First-principles data

- As$_2$AlB$_3$N$_6$ (P3m1), 4 GPa: PBE+D3(BJ) theoretical band gap E$_g$ 0.00 eV
- GaAlN2 (Pm): HSE06@PBE theoretical band gap E$_g$ 4.30 eV
- H4FeNiO4 (P2/m): rVV10 (remark: doubtful: the gap is so narrow that the bands may be crossed or inverted) theoretical band gap E$_g$ 0.07 eV
- RuGe$_2$ (Cmce): revTPSS theoretical band gap E$_g$ 0.00 eV
- Cd$_3$ZnSe$_2$Te$_2$ (Cm): HSE06@PBE theoretical band gap E$_g$ 1.18 eV
- Ca2BiNbO6 (I4/m): DFT (PBE) theoretical band gap E$_g$ 1.99 eV
- Mg2SnSiN4 (I-4): HSE06@PBE theoretical band gap E$_g$ 3.38 eV
- FeGe$_2$ (Fmmm), shear strain of +1.5% between the [100] and [001] directions: DFT (PBEsol) theoretical band gap E$_g$ 0.00 eV; vs expt.: unstrained FeGe2 (I4/mcm): band gap 0 eV (metallic, no gap)
- SrAg$_2$O$_2$ (I4$_1$/amd): r²SCAN+rVV10 theoretical band gap E$_g$ 1.76 eV
- TiCo6Ge3Si3 (P3m1), -1% biaxial strain in the (0001) plane: DFT (PBEsol) theoretical band gap E$_g$ 0.00 eV
- VSnS$_4$ (P-3m1), uniaxial strain ∥ [1-100]: +2%, transverse dimensions constant: PBE+D3(BJ) theoretical band gap E$_g$ 0.00 eV
- MgCd$_2$O$_3$ (P-3m1), under biaxial strain of -1% in the (0001) plane: HSE06@PBE theoretical band gap E$_g$ 1.88 eV
- K$_2$Zn$_6$O$_7$ (P4$_2$/mnm), under biaxial strain of +1.5% in the (100) plane: DFT (PBEsol) theoretical band gap E$_g$ 0.79 eV
- KAs$_4$O$_6$I (P6/mmm), under biaxial strain of +1% in the (0001) plane: HSE06@PBE theoretical band gap E$_g$ 3.19 eV
- Cs$_4$RhCuC$_4$ (P-3m1): optB88-vdW theoretical band gap E$_g$ 0.96 eV
- AgCuBr$_2$ (P-4m2): PBE+D4 theoretical band gap E$_g$ 0.63 eV
- ordered Mg$_{0.5}$Zn$_{0.5}$O (P4/mmm): GW (G₀W₀@PBE) theoretical band gap E$_g$ 3.07 eV; vs expt.: Mg0.5Zn0.5O (alloy): band gap 4.5 eV (film, metastable solid solution)
- CsRbAgAsCl6 (F-43m): hybrid DFT (HSE06) theoretical band gap E$_g$ 2.08 eV
- Ba$_2$SrHf$_3$O$_9$ (P4/mmm): PBE0 theoretical band gap E$_g$ 5.91 eV
- YTiSi (P4/nmm): DFT (PBEsol) theoretical band gap E$_g$ 0.00 eV
- RbCdSb (P4/nmm): PBE0 theoretical band gap E$_g$ 0.00 eV
- IrTe$_2$ (C2/m), under biaxial strain of -1% in the (001) plane: PW91 theoretical band gap E$_g$ 0.00 eV; vs expt.: unstrained IrTe2 (C2/m): band gap 0 eV (a metal, no gap)
- KBiTi$_2$O$_6$ (Amm2): DFT (PBE) theoretical band gap E$_g$ 2.45 eV; vs expt.: K0.5Bi0.5TiO3 (alloy, P4mm): optical gap 3.01 eV (ceramic, direct, UV-visible)
- NaLiBi2O6 (R3): HSE06@PBE theoretical band gap E$_g$ 1.58 eV
- CaZn$_3$O$_4$ (R3m), -2.4% uniaxial deformation along [11-20]: HSE06+D4 theoretical band gap E$_g$ 2.67 eV
- PbCuOF (P4/nmm): PBE+U theoretical band gap E$_g$ 0.86 eV
- Mn$_2$PdZn (P4/mmm), constrained to the Mn$_2$AuZn lattice: LDA (VWN) theoretical band gap E$_g$ 0.00 eV
- ordered GeSe$_{0.5}$Te$_{0.5}$ (Cm), ordered Cm structure with 56% unlike-atom pairs: HSE06@PBE theoretical band gap E$_g$ 0.63 eV
- GeSc$_4$Te$_7$ (P-3m1): HSE03 theoretical band gap E$_g$ 1.09 eV
- CsSrBr$_3$ (Pnma), under biaxial strain of +3% in the (001) plane: PBE0@PBE theoretical band gap E$_g$ 6.26 eV
- In$_3$Al$_2$BN$_6$ (P31m), uniaxial strain ∥ [0001]: +1%, transverse dimensions constant: DFT (PBE) theoretical band gap E$_g$ 0.69 eV
- rock-salt NaF (Fm-3m): DFT (PBE) theoretical band gap E$_g$ 6.12 eV; vs expt.: band gap 11.5 eV (approximate value)